## InSb (indium antimonide) (No. 123), at 0.5 GPa
DFT-PBEsol results
remark: without LO-TO splitting
maximum zone-center phonon frequency (no LO-TO splitting): 148 cm-1
measured: InSb (zinc blende, F-43m) at ambient pressure: highest zone-centre phonon 180 cm⁻¹ (Raman spectroscopy)

## Ge<sub>2</sub>N<sub>2</sub>O (No. 9)
WC results
V/N: 13 Å³ per atom
measured: Ge2N2O (Cmc21): volume 13.68 Å³/atom (diffraction)

## Ti4GaC2Bi (P-6m2), +1.5% uniaxial strain along [0001]
RPBE results
V/N: 15 Å³ per atom

## Mg-Li compound Mg<sub>7</sub>Li (No. 187), under biaxial strain of -1.5% in the (0001) plane
DFT-PBEsol results
V/N: 21 Å³ per atom

## TaNb<sub>3</sub>P<sub>4</sub> (tantalum niobium phosphide) (No. 9), Cc ordered phase, 50% dissimilar pairs
DFT-PBEsol results
crystallographic density D<sub>x</sub>: 7.792 g/cc
avg. NN distance r<sub>NN</sub>: 2.517 Å
unit-cell parameter a: 9.373 Å
length of lattice vector b: 9.374 Å
length of lattice vector c: 6.127 Å
conventional unit-cell parameter β: 112.5 degrees

## BN (No. 216), under biaxial strain of +1.5% in the (111) plane
DFT-r2SCAN results
V/N: 6 Å³ per atom
measured: unstrained BN (F-43m): volume 5.91 Å³/atom (diffraction)

## ε-In<sub>2</sub>S<sub>3</sub>
MACE-MPA-0 (machine-learned potential) results
V/N: 23 Å³ per atom
measured: volume 21.83 Å³/atom (diffraction)

## L10 FePd (No. 123)
DFT-r2SCAN results
density of states within about 0.2 eV of the Fermi energy: 0.614 states/eV per atom
mean Fermi speed: 5.177 10⁵ m/s
spin polarisation near the Fermi level: -59.49 %
highest spin magnetic moment among all atomic sites: 3.212 μB
measured: ordered moment 3.01 μB (for Fe, extrapolated from room temperature to 0 K, by neutron diffraction)